DFT results

zinc tin oxide (ZnSnO2) (space group P4mm) | rev-vdW-DF2 | a: 3.888 Å | c-axis length: 17.12 Å | volumetric mass density: 5.546 g/cm^3 | average nearest-neighbor distance ⟨dNN⟩: 2.076 Å
iron phosphorus trisulfide (FePS3) (space group C2/m), +0.75% (001) biaxial strain | rVV10 | a: 5.995 Å | unit-cell parameter b: 10.43 Å | c-axis length: 6.672 Å | volumetric mass density: 3.058 g/cm^3 | average nearest-neighbor distance ⟨dNN⟩: 2.155 Å | smallest first-neighbour distance of iron: 2.513 Å; vs experimental value: FePS3 (monoclinic C2/m layered): a = 5.947, b = 10.3, c = 6.722 Å (diffraction, on the paper's own axes); unstrained FePS3 (C2/m): density = 3.1 g/cm³ (X-ray density, X-ray diffraction)
GeSi5C5Sn (space group Pm), -1% (001) biaxial strain | DFT-PBEsol | a: 5.690 Å | unit-cell parameter b: 3.110 Å | c-axis length: 8.302 Å | volumetric mass density: 4.431 g/cm^3 | average nearest-neighbor distance ⟨dNN⟩: 1.950 Å | smallest first-neighbour distance of germanium: 2.212 Å
K2Ni3ZrF12 (space group R-3m) | PBE+U | a: 7.332 Å | c-axis length: 19.25 Å
Ir-Rh-Sn compound IrRh2Sn (space group I4/mmm) | DFT-r2SCAN | a: 3.986 Å | c-axis length: 7.695 Å | volumetric mass density: 14.03 g/cm^3 | average nearest-neighbor distance ⟨dNN⟩: 2.770 Å | smallest first-neighbour distance of rhodium: 2.770 Å | longest Rh–neighbour distance in the first coordination sphere: 2.819 Å
SnSi5C6 (space group P3m1), -4.5% uniaxial strain along [0001] | DFT-PBEsol | a: 3.179 Å | c-axis length: 14.87 Å | volumetric mass density: 4.227 g/cm^3 | average nearest-neighbor distance ⟨dNN⟩: 1.854 Å | smallest first-neighbour distance of silicon: 1.798 Å | longest Si–neighbour distance in the first coordination sphere: 1.919 Å
IrPdGeSi (space group Pm), +1.2% (100) biaxial strain | DFT (LDA) | a: 5.425 Å | unit-cell parameter b: 3.567 Å | c-axis length: 6.156 Å | volumetric mass density: 11.13 g/cm^3 | average nearest-neighbor distance ⟨dNN⟩: 2.425 Å | smallest first-neighbour distance of palladium: 2.418 Å
vanadium tantalum selenide (VTaSe4) (space group P-6m2), treated as non-magnetic | PBE+D3(BJ) | a: 3.361 Å | c-axis length: 12.42 Å | volumetric mass density: 7.489 g/cm^3 | average nearest-neighbor distance ⟨dNN⟩: 2.537 Å